Computed values

Within PBEsol, MgZnO2 in R-3m is found to have a polycrystalline shear modulus in the Voigt-Reuss-Hill approximation of 84.59 GPa, a polycrystalline Young's modulus (Hill) of 218.2 GPa, a C11 of 309.7 GPa, a C12 of 110.6 GPa and a C13 of 98.82 GPa.
Na2IF in P4/mmm was studied in PBEsol, where its polycrystalline shear modulus in the Voigt-Reuss-Hill approximation equals 11.43 GPa, its polycrystalline Young's modulus (Hill) equals 29.08 GPa, its highest Γ-point phonon frequency of the simulation cell equals 257.8 cm-1, its isotropic Poisson ratio (VRH) equals 0.272, its longitudinal sound velocity v_l (polycrystalline) equals 3.403 km s⁻¹ and its transverse elastic wave velocity in the polycrystal equals 1.905 km s⁻¹.
In experiments on C (diamond, Fd-3m) at ambient pressure, the shear modulus is 535.7 GPa (298 K, isotropic average), the Young's modulus is 1143 GPa, the C11 is 1100 GPa (single crystal, adiabatic), the C12 is 125 GPa (single crystal, 298 K, adiabatic) and the C44 is 576 GPa (single crystal, 298 K, adiabatic). Within PBEsol, diamond (C) (external pressure of 4 GPa) is found to have a polycrystalline shear modulus in the Voigt-Reuss-Hill approximation of 534.2 GPa, a polycrystalline Young's modulus (Hill) of 1159 GPa, a C11 of 1089 GPa, a C12 of 153.3 GPa and a C44 of 583.6 GPa.
Within PET-MAD-S 1.6 (machine-learned potential), IrCu in P-6m2 is found to have a polycrystalline shear modulus in the Voigt-Reuss-Hill approximation of 92.90 GPa, a polycrystalline Young's modulus (Hill) of 244.5 GPa, a C11 of 409.8 GPa, a C12 of 169.6 GPa, a C13 of 139.8 GPa and a C33 of 305.6 GPa.
MoSiC2 in R3m was studied in PET-MAD-S 1.6 (machine-learned potential), where its polycrystalline shear modulus in the Voigt-Reuss-Hill approximation equals 108.4 GPa, its polycrystalline Young's modulus (Hill) equals 278.2 GPa, its C11 equals 387.7 GPa, its C12 equals 127.1 GPa, its C13 equals 115.0 GPa and its C33 equals 435.0 GPa.
ordered Ga0.5Al0.5N in P4/mmm (uniaxial [110] strain of -1.5%) was studied in PBEsol, where its polycrystalline shear modulus in the Voigt-Reuss-Hill approximation equals 187.0 GPa, its polycrystalline Young's modulus (Hill) equals 450.6 GPa, its strain energy equals 2.041 meV atom⁻¹, its stress along the uniaxial loading direction (positive for tension) equals -4.636 GPa and its isotropic Poisson ratio (VRH) equals 0.205.
In4Sb3P in P-43m was studied in PET-OMAD-S (machine-learned potential), where its polycrystalline shear modulus in the Voigt-Reuss-Hill approximation equals 19.69 GPa, its polycrystalline Young's modulus (Hill) equals 51.86 GPa, its highest Γ-point phonon frequency of the simulation cell equals 277.3 cm-1, its InP–InSb mixing energy (F-43m endmembers as reference) equals 28.14 meV atom⁻¹, its isotropic Poisson ratio (VRH) equals 0.317 and its calculated Vickers hardness (empirical relation) equals 2.973 GPa.
Within PBEsol, CaSe in P63/mmc is found to have a polycrystalline shear modulus in the Voigt-Reuss-Hill approximation of 11.39 GPa, a polycrystalline Young's modulus (Hill) of 31.21 GPa and an isotropic Poisson ratio (VRH) of 0.370.
antifluorite Li2Se was studied in PBEsol, where its polycrystalline shear modulus in the Voigt-Reuss-Hill approximation equals 26.86 GPa, its polycrystalline Young's modulus (Hill) equals 64.30 GPa, its C11 equals 68.33 GPa, its C12 equals 18.88 GPa, its C44 equals 28.39 GPa and its isotropic Poisson ratio (VRH) equals 0.197.
In experiments on Bi (R-3m), the shear modulus is 12 GPa (cast), the Young's modulus is 32 GPa (rhombohedral), the C11 is 63.7 GPa (single crystal, 295 K), the C12 is 24.7 GPa (301 K), the C13 is 24.9 GPa (α-As type) and the C33 is 38.2 GPa (single crystal, 298 K, adiabatic). rhombohedral Bi was studied in PET-OMAD-S (machine-learned potential), where its polycrystalline shear modulus in the Voigt-Reuss-Hill approximation equals 14.36 GPa, its polycrystalline Young's modulus (Hill) equals 37.80 GPa, its C11 equals 61.82 GPa, its C12 equals 24.42 GPa, its C13 equals 25.76 GPa and its C33 equals 39.58 GPa.
Within PBEsol+D3(BJ), rock-salt MgSe is found to have a polycrystalline shear modulus in the Voigt-Reuss-Hill approximation of 50.89 GPa, a polycrystalline Young's modulus (Hill) of 123.5 GPa, a C11 of 155.4 GPa, a C44 of 44.25 GPa and a transverse elastic wave velocity in the polycrystal of 3.436 km s⁻¹.
Measurements on SrO (Fm-3m) find a shear modulus of 59 GPa (cubic, polycrystal, 293 K), a Young's modulus of 143 GPa (cubic, polycrystal, 293 K), a C11 of 168.2 GPa (single crystal, 240 K), a C12 of 43.5 GPa (cubic, single crystal, 300 K), a C44 of 55.6 GPa (298 K) and a Poisson's ratio of 0.21 (cubic, 293 K, polycrystal average from single-crystal data). Within PET-OMAD-S (machine-learned potential), rock-salt SrO in Fm-3m is found to have a polycrystalline shear modulus in the Voigt-Reuss-Hill approximation of 55.85 GPa, a polycrystalline Young's modulus (Hill) of 138.4 GPa, a C11 of 173.5 GPa, a C12 of 45.69 GPa, a C44 of 51.05 GPa and an isotropic Poisson ratio (VRH) of 0.239.
ordered GaP0.5Sb0.5 in I-42d was studied in PBEsol, where its polycrystalline shear modulus in the Voigt-Reuss-Hill approximation equals 40.90 GPa, its polycrystalline Young's modulus (Hill) equals 101.8 GPa, its C11 equals 105.5 GPa, its C12 equals 46.40 GPa and its C13 equals 47.50 GPa.
Within PET-OMat-S (machine-learned potential), GaAlBP3 in P3m1 is found to have a polycrystalline shear modulus in the Voigt-Reuss-Hill approximation of 57.45 GPa, a polycrystalline Young's modulus (Hill) of 143.4 GPa, a C11 of 164.9 GPa, a C12 of 49.48 GPa, a C13 of 51.01 GPa and a C33 of 228.2 GPa.
chalcopyrite LiGaTe2 in I-42d (at 0.5 GPa) was studied in PET-OMAD-S (machine-learned potential), where its polycrystalline shear modulus in the Voigt-Reuss-Hill approximation equals 12.62 GPa, its polycrystalline Young's modulus (Hill) equals 33.30 GPa, its C11 equals 41.26 GPa, its C12 equals 22.68 GPa, its C13 equals 26.57 GPa and its C33 equals 43.74 GPa.
In experiments on LiBr (Fm-3m), the shear modulus is 15.06 GPa (rock salt, 295 K, Hill average of single-crystal elastic constants, ultrasonic pulse), the Young's modulus is 37.67 GPa (NaCl structure, polycrystal, 298 K, Voigt-Reuss-Hill average of single-crystal constants, from single-crystal elastic constants), the C11 is 39.4 GPa (rocksalt), the C12 is 18.7 GPa (rocksalt), the C44 is 18.85 GPa (300 K) and the Poisson's ratio is 0.267 (single crystal, 300 K). rock-salt LiBr was studied in PET-OMAD-S (machine-learned potential), where its polycrystalline shear modulus in the Voigt-Reuss-Hill approximation equals 19.05 GPa, its polycrystalline Young's modulus (Hill) equals 47.12 GPa, its C11 equals 53.90 GPa, its C12 equals 17.79 GPa, its C44 equals 19.74 GPa and its isotropic Poisson ratio (VRH) equals 0.237.